crystal & space group & case & functional & remark & result & experiment \\
\hline
ordered Sb1.5P0.5As2Al & R3m, no. 160 & - & GGA-PBEsol & - & ΔE_f 0.0 eV/atom & - \\
CuAu-ordered CuInS2 & P-4m2, no. 115 & - & GGA-PBEsol & - & arithmetic mean of the Voigt and Reuss shear moduli 26.38 GPa; aggregate Young's modulus Y (VRH) 70.97 GPa; elastic constant C11 124.2 GPa; elastic constant C12 41.62 GPa; elastic constant C13 64.94 GPa; elastic constant C33 96.64 GPa & - \\
GeBi4Te7 & P-3m1 & -3% biaxial strain in the (0001) plane & GFN1-xTB (tight binding) & - & mean atomic volume 28 Å3/atom & - \\
BaNi3O4 & Cmmm, no. 65 & same cell size and shape as BaCu3O4 & GGA-PBEsol & without LO-TO splitting & highest phonon wavenumber at q = 0 (without LO–TO splitting) 569 cm⁻¹ & - \\
Zr2TaRu6Al3 & Cmmm, no. 65 & - & AM05 & - & electronic DOS in a window of about ±0.4 eV centered on the Fermi energy 0.470 states/eV per atom & - \\
CsBe4As3 & P4/mmm, no. 123 & - & HSE06 hybrid DFT & - & calculated band gap 1.2 eV & - \\
In4SSe & C2/m & - & r²SCAN+rVV10 & - & electronic DOS in a window of about ±0.2 eV centered on the Fermi energy 0.293 states/eV per atom; arithmetic mean of the Voigt and Reuss shear moduli 18.38 GPa; aggregate Young's modulus Y (VRH) 47.30 GPa; Poisson's ratio (Hill) 0.287; polycrystalline longitudinal elastic wave velocity v_l 3.165 km/s; polycrystalline transverse sound velocity 1.731 km/s & - \\
K2AlH5 & P4/mmm, no. 123 & - & evGW0@r²SCAN & - & calculated direct band gap 5.545 eV & - \\
L12 Ni3Fe & Pm-3m & -1% uniaxial strain along [110] & r²SCAN+rVV10 & - & mean atomic volume 11 Å3/atom & unstrained Ni3Fe (Pm-3m): volume = 11.14 Å³/atom (diffraction) \\
PdO2F & C222_1, no. 20 & - & r2SCAN meta-GGA & - & mean atomic volume 11 Å3/atom & - \\
Hg2Br3I & Cm & - & SevenNet-l3i5+D3(BJ) (machine-learned potential) & - & lowest Γ-point phonon frequency excluding acoustic modes (imaginary reported as negative) 12.10 cm⁻¹ & - \\
CaWO4 & P2/c, no. 13 & +1.6% equibiaxial strain in (100), other strain components zero & vdW-DF-cx & - & strain energy 4.528 meV/atom; mean in-plane normal stress in the tension-positive convention 3.488 GPa & - \\
Tl3InP2Sb2 & C2, no. 5 & same cell size and shape as Tl3InP2Bi2 & optB88-vdW & - & calculated band gap 0.0 eV & - \\
MgWRh2 & P4/mmm, no. 123 & +3% (100) biaxial strain & r²SCAN+SOC & - & electronic DOS in a window of about ±0.2 eV centered on the Fermi energy 0.628 states/eV per atom; mean in-plane normal stress in the tension-positive convention 8.849 GPa & - \\
TiCoAl5 & P4/mmm & - & SCAN & - & mean atomic volume 15 Å3/atom & - \\
Mo3Cu2Al & P4/mmm, no. 123 & - & r2SCAN meta-GGA & - & mean atomic volume 14 Å3/atom & - \\
ZrTiVS6 & P3m1, no. 156 & - & r²SCAN+D3(BJ) & - & mean atomic volume 20 Å3/atom & - \\
MnFeAuAl3 & I4/mmm & - & PBEsol+DMFT & - & largest lasting magnetic moment of any d shell in the paramagnetic regime 1.621 μ_B; instantaneous d-shell moment (maximum over sites) 2.347 μ_B; quasi-particle mass in units of the bare band mass 2.411 & - \\
Mg6Ga2N & Fm-3m, no. 225 & - & r2SCAN meta-GGA & - & lattice constant a 8.577 Å; ρ 3.151 g/cc; average nearest-neighbor distance 2.317 Å & - \\
alpha′-Ag3In & Pm-3m & +0.5% uniaxial strain along [111] & HSE06 hybrid DFT & doubtful: the k-mesh, or the interpolation on it, may be too coarse & strain energy 0.186 meV/atom; σ (uniaxial, tension positive) 0.621 GPa & - \\
ZnTiIrGa & F-43m, no. 216 & same cell size and shape as MgTiIrGa & vdW-DF3-opt1 & - & calculated direct band gap 0.405 eV & - \\
MgTi2Zn & P4mm & on the lattice of MgSc2Zn & GGA-PBEsol & - & basal-plane ρλ 17.84 10⁻¹⁶ Ω m²; ρλ along the c-axis 12.90 10⁻¹⁶ Ω m² & - \\
NaYRuH6 & F-43m, no. 216 & - & r2SCAN meta-GGA & without LO-TO splitting & highest phonon wavenumber at q = 0 (without LO–TO splitting) 1893 cm⁻¹ & - \\
Mg5Se2Te3 & I-4m2 & - & GGA-PBEsol & - & mean atomic volume 30 Å3/atom & - \\
BaAg5 & F-43m, no. 216 & - & HSE06 hybrid DFT & - & lowest Γ-point phonon frequency excluding acoustic modes (imaginary reported as negative) 38.72 cm⁻¹ & - \\
PtAu4 & I4/m, no. 87 & -0.75% (100) biaxial strain & PET-OMAD-S (machine-learned potential) & without LO-TO splitting & highest phonon wavenumber at q = 0 (without LO–TO splitting) 143 cm⁻¹ & - \\
InGa2BSb4 & R3m, no. 160 & - & MACE-MPA-0 (machine-learned potential) & - & mean atomic volume 28 Å3/atom & - \\
LiFe2Si & Fm-3m, no. 225 & - & GGA-PBEsol & - & magnetization M 0.6 μB per atom & - \\
CsRbHfCl4Br2 & I-4m2, no. 119 & - & SevenNet-l3i5 (machine-learned potential) & - & highest Γ-point phonon frequency of the simulation cell 297.2 cm⁻¹ & - \\
HgTl2PbCl4 & C2/m, no. 12 & -3% equibiaxial strain in (100), other strain components zero & r²SCAN0 & - & calculated direct band gap 3.869 eV & - \\
CsTlBa2Br6 & R3, no. 146 & - & r2SCAN meta-GGA & - & ε_s 7 & - \\
Cu2GaBTe4 & I-4, no. 82 & - & HSE06 hybrid DFT & - & mean atomic volume 25 Å3/atom & - \\